- Sr<sub>2</sub>MnFeO<sub>5</sub> (Fmmm): PBE+U highest spin magnetic moment among all atomic sites 4.160 μ_B
- TeSe (F-43m): optB88-vdW theoretical energy band gap 0.0 eV [experiment: Se0.5Te0.5 (alloy, P3121): optical gap = 0.75 eV (approximate, nominal composition, optical absorption)]
- Cu3Te2 (P4mm), +4.5% biaxial strain in the (001) plane: PBEsol lattice parameter a 4.173 angstrom, c lattice constant 5.661 angstrom, mass per unit volume 7.508 g/cm^3, mean NN distance 2.600 angstrom, shortest Cu–neighbor distance in the first coordination shell 2.572 angstrom, longest Cu–neighbour distance in the first coordination sphere 2.957 angstrom
- CdZn<sub>2</sub>S<sub>3</sub> (P3m1), +1.2% biaxial strain in the (0001) plane: PBE mean atomic volume 22 Å^3/atom
- MgZnTi2O6 (Cm): PBEsol mean atomic volume 11 Å^3/atom
- Co2NiCu (I4/mmm): MACE-MPA-0 (machine-learned potential) Voigt–Reuss–Hill shear modulus 93.61 GPa, E<sub>VRH</sub> 241.3 GPa, C<sub>11</sub> 269.2 GPa, C<sub>12</sub> 163.8 GPa, C<sub>13</sub> 144.8 GPa, C<sub>33</sub> 268.8 GPa
- VNbTa<sub>2</sub>Si<sub>2</sub> (Amm2), at 6 GPa: r2SCAN density of states within about 0.2 eV of the Fermi energy 0.497 states/eV per atom
- magnesium metagermanate (R32), at 8 GPa: BLYP theoretical energy band gap 3.2 eV [experiment: MgGeO3 (Pbca) at ambient pressure: optical gap = 5.68 eV (polycrystal, 295 K, diffuse reflectance)]
- germanous oxide (P4/nmm), at 1 GPa: LDA mean atomic volume 13 Å^3/atom
- In6P2As3Sb (P3m1), +1% biaxial strain in the (0001) plane: r2SCAN mean atomic volume 23 Å^3/atom
- rhombohedral chromic sulfide: PBEsol (remark: not the ground state; doubtful: it includes the strain energy of another functional's geometry) ΔH<sub>f</sub> -0.7 eV per atom [experiment: Cr2S3 (phase not stated): formation enthalpy = -432.3 kJ/mol (298.15 K)]
- Fe<sub>7</sub>Co<sub>5</sub>Ni<sub>2</sub> (P2/m): PET-OMat-S (machine-learned potential) Voigt–Reuss–Hill shear modulus 48.71 GPa, E<sub>VRH</sub> 133.1 GPa, ν<sub>H</sub> 0.366, polycrystalline longitudinal sound velocity 5.272 km s⁻¹, isotropic aggregate V<sub>S</sub> 2.421 km s⁻¹, Debye temperature from elastic wave velocities 360.3 K
- dimercury oxide (Pn-3m): r2SCAN+rVV10 (remark: doubtful) density of states within about 0.2 eV of the Fermi energy 0.228 states/eV per atom
- corundum-type diindium trisulfide, +2.4% biaxial strain in the (0001) plane: MACE-MPA-0 (machine-learned potential) lowest zone-center optical phonon frequency (negative if imaginary) 57.75 cm^-1
- WMoReS6, sheet, +1.2% uniaxial strain in its plane, at right angles to a shortest lattice vector: r2SCAN lateral strain ε<sub>lat</sub> (in-plane) -0.365 %
- ZnGe<sub>2</sub>SnO<sub>5</sub> (P3m1): rev-vdW-DF2 lattice parameter a 3.207 angstrom, c lattice constant 15.10 angstrom, mass per unit volume 5.054 g/cm^3, mean NN distance 2.034 angstrom